Simulation summary

Calculations on Zn3Sb2P4 [P-43m] with r2SCAN yield a volume of 23.6 Å³/atom.
With WC, we obtain for gallium antimonide (GaSb) a volume of 29.2 Å³/atom.
With PET-MAD-S 1.6 (machine-learned potential), we obtain for InAlBi2 [R-3m] a volume of 28.4 Å³/atom.
Calculations on WMoS2Se2 [Pm] with PET-MAD-S 1.6+D3(BJ) (machine-learned potential) yield a volume of 19.1 Å³/atom.
With MACE-MPA-0 (machine-learned potential), we obtain for monoclinic AlGaO3 a volume of 10.4 Å³/atom.
With MACE-MPA-0 (machine-learned potential), we obtain for NbTa2TiO8 [P-1] a volume of 11.8 Å³/atom.
With PBE, we obtain for ZrTaVSi6 [P2] a volume of 14.8 Å³/atom.
Calculations on Cs2SnPbI6 [P4/mmm] with optB88-vdW yield a volume of 51.3 Å³/atom.
Calculations on BaZrAl4Si3Ge [Pm] with MACE-MPA-0 (machine-learned potential) yield a volume of 21.2 Å³/atom.
Calculations on RhAl3 [P4/mmm] with PBE yield a volume of 15.3 Å³/atom.
Calculations on SnGeSi10 [Pm] with PBEsol yield a volume of 21.3 Å³/atom.
Calculations on AlGa3P3As [Amm2] with LDA yield a volume of 20.6 Å³/atom.
Calculations on BiSb3SeTe5 [Cm] with PET-OMat-S (machine-learned potential) yield a volume of 35.1 Å³/atom.
Calculations on TiTaGe2Si2 [F222] with PBEsol yield a volume of 14.9 Å³/atom.
Calculations on Ti4CoIrNi2Si4 [Pm] with r2SCAN yield a volume of 13.3 Å³/atom.
With PBE, we obtain for HfSnSi2O8 [Imm2] a volume of 10.4 Å³/atom.
With PBE, we obtain for Nb2CN [R-3m] a volume of 11.1 Å³/atom.
Calculations on NbMo2S6 [Cm] with r2SCAN+rVV10 yield a volume of 18.3 Å³/atom.
With LDA, we obtain for Cd3HgSeTe3 [R3m] a volume of 31.8 Å³/atom.
With SevenNet-l3i5 (machine-learned potential), we obtain for InGaPSb [Pmm2] a volume of 28.0 Å³/atom.
Calculations on MoSSe [Cm] with rev-vdW-DF2 yield a volume of 19.2 Å³/atom.
Calculations on SnPbGe2F8 [P1] with LDA (remark: doubtful: it relaxed to a cell whose proportions differ from the given one's by over 8%) yield a volume of 13.9 Å³/atom.
Calculations on Pd2Ni3 [I4/mmm] with MEAM (force field) yield a volume of 12.6 Å³/atom.
With MEAM (force field), we obtain for Sm-type lithium a volume of 21.3 Å³/atom. When it is measured, the volume is 21.06 Å³/atom (20 K, diffraction).
With PBE, we obtain for Al2PAs [P-4m2] a volume of 22.2 Å³/atom.
Calculations on fcc Ir [Fm-3m] with SevenNet-0 (machine-learned potential) yield a volume of 14.6 Å³/atom. In the lab, Ir (Fm-3m) shows a volume of 14.15 Å³/atom (diffraction).
With LDA, we obtain for cadmium chloride (CdCl2) [P-4m2] a volume of 25.3 Å³/atom. As measured, CdCl2 (R-3m) has a volume of 24.94 Å³/atom (diffraction).
With PBE, we obtain for L12 PdPt3 a volume of 15.5 Å³/atom.
With PBE, we obtain for BiSbAs2O10 [P-1] a volume of 14.8 Å³/atom.
With r2SCAN+D3(BJ), we obtain for o-silicon phosphide a volume of 20.5 Å³/atom. As measured, it has a volume of 20.64 Å³/atom (293 K, diffraction).
Calculations on FeNi2 [I4/mmm] with EAM (force field) yield a volume of 11.1 Å³/atom.
With MACE-MPA-0 (machine-learned potential), we obtain for GaInSb2 [Cm] a volume of 26.5 Å³/atom.